Computed values

With PET-OMat-S (machine-learned potential), we obtain for Cd2SSe in P3m1 (on the lattice of Hg2SSe) a Voigt–Reuss–Hill shear modulus of 16.68 GPa, an isotropic Young's modulus in the Voigt–Reuss–Hill (VRH) scheme of 44.12 GPa, an elastic stiffness coefficient c11 of 64.56 GPa, an elastic stiffness coefficient c12 of 32.93 GPa, an elastic stiffness coefficient c13 of 26.14 GPa and an elastic stiffness coefficient c33 of 72.96 GPa. With DFT-PBEsol, we obtain for Cd2SeTe in P3m1 (-3% uniaxial strain along [1-100]) a strain energy Es of 3.604 meV per atom and a tension-positive uniaxial stress of -1.157 GPa. Calculations on orthorhombic B₄GeZn in Pmmm with TPSS yield a density of electronic states g(E) within roughly 0.2 eV on either side of the Fermi level of 0.207 states/eV per atom. With DFT-PBEsol, we obtain for trigonal ordered Mg₀.₅Zn₀.₅O in P3m1 (at 8 GPa) a static dielectric constant κ of 7. With DFT-PBEsol, we obtain for hexagonal Au₂BiSn in P6̄m2 a calculated density of 12.52 g/cm^3, an avg. NN distance rNN of 2.824 Å, a lattice parameter a of 4.464 Å, a unit-cell edge length c of 5.546 Å and an average nearest-neighbor distance at the 6-coordinate Bi site of 2.939 Å. With WC, we obtain for orthorhombic Br₃InTl₂ in Cmmm a computed electronic band gap of 1.2 eV. Calculations on hexagonal indium phosphide in P6̄m2 with SevenNet-l3i5 (machine-learned potential) yield a mean atomic volume of 22 Å^3/atom. As measured, InP (F-43m) has a volume of 25.27 Å³/atom (diffraction). Calculations on zinc-blende AlAs in F-43m (+1.5% biaxial strain in the (001) plane) with PET-OMat-S+D3(BJ) (machine-learned potential) yield a strain energy Es of 3.211 meV per atom and a mean in-plane normal stress in the tension-positive convention of 1.522 GPa.